PET-OMat-S (machine-learned potential) run on In2PAs (space group P-4m2), -1% biaxial strain in the (100) plane (remark: without LO-TO splitting) finished: ω_max(Γ) = 287 cm^-1
DFT (LDA) run on cubic Cs3YBr6 (space group Fm-3m), external pressure of 6 GPa finished: electron band mass = 0.63 m0
GW (G0W0 from PBE) run on rhombohedral GaAl3O6 (space group R3), -3% [0001] uniaxial strain finished: computed bandgap energy = 6.9 eV; vs measured: GaAl3O6 (alloy, R-3c): band gap = 7.88 eV (film, XPS energy-loss onset)
PBE+D3 run on Cs3Rb3O2Br2 (space group Fmmm) finished: computed minimum vertical band gap = 0.259 eV
DFT-r2SCAN run on trigonal Mn4In3Al2O14 (space group P321) finished: largest atomic spin magnetic moment = 3.690 μ_B
DFT-r2SCAN run on trigonal LaScO3 (space group P3m1) finished: orientationally averaged effective hole mass (harmonic average) = 1.985 m0
PBE+D3 run on monoclinic AgZn2GaO4 (space group P2/m), external pressure of 6 GPa finished: V/N = 11 Å^3/atom
MACE-MPA-0 (machine-learned potential) run on trigonal MoSi3C4 (space group P3m1) finished: K0 = 187 GPa
DFT-PBEsol run on Li4Fe3CoO8 (space group R-3m), -1% uniaxial strain along [0001] (remark: doubtful) finished: electronic DOS in a window of about ±0.4 eV centered on the Fermi energy = 0.497 states/eV per atom
CHGNet 0.3.0+D3(BJ) (machine-learned potential) run on tetragonal Hg2GeSe4 (space group I-4), +1.5% equibiaxial strain in (100) finished: elastic strain energy = 0.815 meV atom⁻¹, avg. in-plane stress (+ = tension) = 0.289 GPa
DFT-PBEsol run on orthorhombic NiPt (space group Imm2) finished: lattice constant a = 3.721 Å, b lattice parameter = 3.769 Å, lattice parameter c = 14.68 Å, theoretical density = 16.38 g/cm3, average nearest-neighbor distance ⟨dNN⟩ = 2.567 Å
MACE-MPA-0 (machine-learned potential) run on trigonal HfZrTiN3 (space group P3m1), -0.8% equibiaxial strain in (0001) finished: elastic strain energy = 2.000 meV atom⁻¹, avg. in-plane stress (+ = tension) = -3.604 GPa
DFT (LDA) run on rhombohedral Pb2Si3C3Sn2 (space group R3m) (remark: doubtful: it includes the strain energy of another functional's geometry) finished: enthalpy of formation = 0.4 eV atom⁻¹
rigid-ion Morse (force field) run on rhombohedral ScAl3O6 (space group R3), -1% equibiaxial strain in (0001) finished: elastic strain energy = 3.096 meV atom⁻¹, avg. in-plane stress (+ = tension) = -5.426 GPa
GW (G0W0 from PBE) run on rock-salt BaS finished: computed bandgap energy = 3.6 eV; vs measured: band gap = 3.81 eV (NaCl type, single crystal, 2 K, indirect, X conduction band to Gamma valence band)
DFT-PBE run on tetragonal Ba2MnTaO6 (space group P4/mmm) finished: magnetic moment = 0.4 μB per atom
DFT-r2SCAN run on monoclinic TiMoN (space group C2) finished: computed bandgap energy = 0.0 eV
DFT-PBE run on rhombohedral In4P2AsBi (space group R3m) finished: V/N = 30 Å^3/atom
DFT-PBE run on BiSb3Te6, freestanding sheet, +1% in-plane biaxial strain finished: orientationally averaged effective hole mass (harmonic average) = 0.506 m0, elastic strain energy = 1.181 meV atom⁻¹, mean in-plane 2D stress (positive = tensile) = 0.689 N/m
DFT (LDA) run on cubic Pb3NSb (space group Pm-3m) (remark: without LO-TO splitting) finished: ω_max(Γ) = 83 cm^-1
PET-OMat-S (machine-learned potential) run on cubic LiRhAl2 (space group Fm-3m) finished: V/N = 14 Å^3/atom; vs measured: volume = 13.35 Å³/atom (diffraction)
DFT-PBEsol run on rutile SnO2 (space group P42/mnm), +3.6% biaxial strain in the (001) plane finished: computed bandgap energy = 0.6 eV; vs measured: unstrained SnO2 (P42/mnm): band gap = 3.6 eV (bulk)
rVV10 run on Sb2S3, sheet finished: computed minimum vertical band gap = 1.113 eV
DFT-r2SCAN run on orthorhombic SnSiO4 (space group Cmmm), -0.5% [001] uniaxial strain finished: computed bandgap energy = 2.6 eV
DFT-r2SCAN run on Ta3TiC4 (space group Cmmm) finished: lattice constant a = 6.273 Å, b lattice parameter = 8.880 Å, lattice parameter c = 3.138 Å, theoretical density = 12.14 g/cm3, average nearest-neighbor distance ⟨dNN⟩ = 2.213 Å
PBE+D3(BJ) run on trigonal InGa3Se2S2 (space group P3m1) finished: enthalpy of formation = -0.6 eV atom⁻¹
PET-MAD-S 1.6 (machine-learned potential) run on Si8CGe7 (space group C2) finished: enthalpy of formation = 0.1 eV atom⁻¹
DFT-PBEsol run on Ga6AlAs7 (space group R3m), -1.5% uniaxial strain along [1-100] finished: orientationally averaged effective hole mass (harmonic average) = 0.087 m0, elastic strain energy = 1.891 meV atom⁻¹, axial stress under uniaxial loading (tensile positive) = -1.685 GPa
DFT-PBEsol run on Li4Cl3Br (space group P4/mmm) finished: orientationally averaged effective hole mass (harmonic average) = 0.660 m0
DFT-PBEsol run on tetragonal YNbO4 (space group I-4m2), external pressure of 12 GPa finished: relative volume change = -6.383 %
HSE06@PBE run on KBaZrNbO6 (space group F-43m), -0.8% biaxial strain in the (001) plane finished: computed bandgap energy = 4.2 eV
DFT-PBEsol run on AuCuSnBi (space group P3m1) finished: V/N = 22 Å^3/atom